First-principles data

| Compound | Symmetry | Case | observed | Theory | Remark | Result |
|---|---|---|---|---|---|---|
| Lu3ScSb4 | Pm-3m | -1.5% uniaxial strain along [111] | - | PBEsol | - | uniaxial stress (tension positive) -0.513 GPa |
| Nb4Mo8IrRh3 | Cm | - | - | HSE06 | - | atomic volume 16 Å³/atom |
| ZrNi3Si2 | No. 12 | - | - | PBEsol | - | enthalpy of formation -0.8 eV per atom |
| NaBaAgTiS4 | I-4 | - | - | PET-OMat-S (machine-learned potential) | without LO-TO splitting | highest optical phonon frequency at Γ 399 cm⁻¹ |
| NbCo4Al3 | P4/mmm | - | - | HISS | - | computed band gap 0.0 eV |
| phosphorus | No. 221 | at 5 GPa | P (orthorhombic black phosphorus (A17), Cmce) at ambient pressure: band gap = 0.35 eV | r2SCAN+D3(BJ) | - | computed band gap 0.0 eV |
| Ni4BiSn2Sb | No. 139 | - | - | HSE06 | - | computed band gap 0.0 eV |
| Sc5Ag4In | P4/mmm | - | - | mBEEF | - | density of states within about 0.2 eV of the Fermi energy 0.700 states/eV per atom |
| BaBiS3 | Pm-3m | - | - | r2SCAN | - | enthalpy of formation -1.0 eV per atom |
| YCo | Cmcm | on the lattice of YAl | - | HSE06 | doubtful: it relaxed to a cell whose proportions differ from the given one's by over 8% | computed band gap 0.0 eV |
| Cu3Bi | No. 194 | - | - | PBEsol | - | density of states within about 0.2 eV of the Fermi energy 0.305 states/eV per atom |
| YOH | No. 216 | in the unit cell of LaOH | - | LDA (VWN) | - | effective mass of electrons 0.65 m0 |